compound  space group  functional  result  measured
Bi2GaIn9  P4/mmm, #123  r²SCAN  rigidity modulus 4.3 GPa; E 12.6 GPa; Poisson's ratio σ 0.45; ρ 7.80 g/cm³; K 41.3 GPa; universal anisotropy index A^U 5.7  -
GdPrH2Br4  P-6m2, #187  r2SCAN+rVV10  ΔEf -1.74 eV/atom  -
CH3NH3AsO2·H2O  P2_1, #4  r2SCAN+rVV10 shifted to the HSE06 gap  photon energy at which the direct absorption coefficient reaches 1 μm⁻¹ 5.33 eV; calculated blueshift of the absorption onset from the bandgap 0.19 eV; photon energy at which the direct absorption coefficient reaches 10 μm⁻¹ 6.00 eV; 589 nm absorption coefficient due to k-conserving transitions 0.00 per μm; ideal PCE at 0.5 μm absorber thickness (direct transitions only) 0.0 %  -
Ti3Ni7  P-1  r²SCAN  3d orbital population per Ti atom (occupied states) 2.9; EF-referenced center of mass of the occupied Ti 3d partial DOS -2.52 eV; 3d orbital population per Ni atom (occupied states) 8.8; EF-referenced center of mass of the occupied Ni 3d partial DOS -2.26 eV  -
Pt2LaCa  Amm2, #38  r²SCAN  ωp 4.05 eV; square root of the mean-square Fermi velocity 5.62 ×10⁵ m/s; figure of merit ρ0λ 17.8 ×10⁻¹⁶ Ω m²; smallest intraband plasma frequency 3.67 eV; maximum plasma frequency 4.27 eV; ρλ along the most favorable axis 16.0 ×10⁻¹⁶ Ω m²  -
PtY2La  Pnma, #62  r²SCAN  site-averaged La spin moment (incl. induced contributions) 0.30 μB; site-averaged Y spin moment (incl. induced contributions) 0.25 μB  -
AgLiBr4  C2/c, #15  r2SCAN+rVV10  hole effective mass at 15 degrees from the direction perpendicular to the bc plane 1.1 m₀; effective hole mass parallel to b 1.1 m₀; hole effective mass at 15° from the c axis 5.1 m₀  -
Ba8Sb3AsI4  R-3m  r2SCAN+rVV10  4s orbital population per As atom (occupied states) 1.8; arsenic 4s band centre (filled states only, valence band top at zero) -8.52 eV; 4p orbital population per As atom (occupied states) 5.0; arsenic 4p band centre (filled states only, valence band top at zero) -0.53 eV; 5p orbital population per I atom (occupied states) 5.7; iodine 5p band centre (filled states only, valence band top at zero) -3.75 eV  -
Al14Ni  P4_2/mnm, #136  r²SCAN  elastic constant C11 155 GPa; elastic constant C12 77.4 GPa; elastic constant C13 54.7 GPa; elastic constant C33 181 GPa; elastic constant C44 10.4 GPa; elastic constant C66 14.4 GPa  -
RbNa2NpBr6  R3  HSE  calculated E_gap 3.81 eV  -
orthorhombic Ga2Se3  Imm2, #44  r2SCAN+rVV10  band-gap shift per unit pressure 47.7 meV/GPa; calculated hydrostatic deformation potential of the gap (dE_g/dlnV) -1.77 eV; calculated rate of change of the minimum vertical gap with the natural logarithm of volume -1.60 eV; K 37.0 GPa  Ga2Se3 (Cc): bulk modulus 51 GPa (powder, high-pressure X-ray diffraction)
BaRhCu  P-6m2  r²SCAN  DOS(EF) 0.27 per eV per atom  -